DFT results

| Compound | Symmetry | Case | Theory | Remark | Mean atomic volume [Å³ per atom] | experimental value |
|---|---|---|---|---|---|---|
| KTe2O6 | Fd-3m | - | DFT (PBE) | - | 16.1 | KTe2O6 (C2/m): volume 14.34 Å³/atom (diffraction) |
| chalcopyrite MgSiN2 | - | - | MACE-MPA-0 (machine-learned potential) | - | 10.8 | - |
| NiSi | Pmmn | - | PET-OMat-S (machine-learned potential) | - | 11.6 | NiSi (Pnma): volume 12.15 Å³/atom (diffraction) |
| polar orthorhombic HfO2 | Pca21 | biaxially strained by -2.4% in the (001) plane | PET-OMAD-S (machine-learned potential) | - | 10.6 | unstrained HfO2 (P21/c): volume 11.53 Å³/atom (diffraction) |
| Zr3CN | R3c | - | DFT (PBEsol) | - | 14.6 | - |
| potassium lithium tantalum oxide KLiTa2O6 | C2 | biaxially strained by -1% in the (010) plane | DFT (PBEsol) | - | 13.6 | - |
| ordered Si0.25Ge0.75C | P-43m | biaxially strained by +3% in the (111) plane | DFT-LDA | - | 11.9 | - |
| ZnGeO2 | P4/nmm | - | DFT-LDA | - | 12.7 | - |
| ordered CdS0.5Se0.5 | C2/m | - | WC | - | 20.9 | - |
| trigonal Te | P3121 | -1.6% biaxial strain in the (0001) plane | PBE+D3(BJ) | - | 31.1 | unstrained Te (P3121): volume 34.00 Å³/atom (diffraction) |
| HfNb2Mo3N6 | P3m1 | +1.5% uniaxial strain along [1-100] | PET-MAD-S 1.6 (machine-learned potential) | - | 10.7 | - |
| CaGeF4 | P4/nmm | - | PBE+D3(BJ) | - | 13.8 | - |
| indium gold oxide InAuO | Cmme | at a pressure of 3 GPa | DFT (PBE) | - | 20.0 | - |
| GeSi11 | R3 | - | DFT-LDA | - | 19.8 | - |
| ordered Ga0.5Al0.5P | R3m | - | PET-OMat-S (machine-learned potential) | - | 20.9 | - |
| A15 Nb3Pt | Pm-3n | biaxially strained by +1% in the (001) plane | r2SCAN meta-GGA | - | 17.5 | unstrained Nb3Pt (Pm-3n): volume 17.13 Å³/atom (diffraction) |
| intermetallic Ba3Al2Sn2 | Immm | biaxially strained by +2.4% in the (001) plane | PET-OMat-S (machine-learned potential) | - | 37.6 | unstrained Ba3Al2Sn2 (Immm): volume 35.41 Å³/atom (diffraction) |
| ordered Mg0.75Zn0.25Se | C2/m | - | DFT (PBEsol) | - | 19.8 | - |
| Ti4C3N | R-3m | - | GFN1-xTB (tight binding) | - | 9.7 | - |
| lanthanum cadmium indium carbide La6CdInC2 | P4/mmm | biaxially strained by +1.6% in the (110) plane | DFT (PBEsol) | - | 28.0 | - |
| intermetallic CoCu2Al6 | P-3m1 | - | DFT (PBEsol) | - | 15.5 | - |
| indium aluminum oxide InAlO3 | R3c | biaxially strained by +1.5% in the (0001) plane | DFT (PBE) | - | 10.8 | - |
| NbSiCSn | Pmm2 | - | DFT (PBEsol) | - | 16.6 | - |
| V2CuAl | P3m1 | - | SevenNet-0 (machine-learned potential) | - | 13.9 | - |
| h-MgO | P63/mmc | P63/mmc symmetry prior to optimization | DFT-LDA | - | 10.7 | MgO (Fm-3m): volume 9.35 Å³/atom (300 K, diffraction) |
| arsenopyrite FeAsS | - | biaxially strained by -4.5% in the (100) plane | DFT (PBE) | doubtful | 13.4 | unstrained FeAsS (P21/c): volume 14.62 Å³/atom (diffraction) |
| ordered Sn0.125Si0.375Ge0.5 | Amm2 | biaxially strained by -2% in the (001) plane | GFN1-xTB (tight binding) | - | 23.7 | - |
| CuSbTe2 | R3m | - | PET-OMAD-S (machine-learned potential) | - | 30.8 | - |
| Ge2Ga2Se5 | P-3m1 | - | DFT-LDA | - | 20.9 | - |
| MgZn5Se3Te3 | P3m1 | - | CHGNet 0.3.0 (machine-learned potential) | - | 27.2 | - |
| VNbCO | R3m | - | DFT (PBE) | - | 10.6 | - |
| Ta3Nb3Ge2 | R32 | - | MACE-MPA-0 (machine-learned potential) | - | 16.9 | - |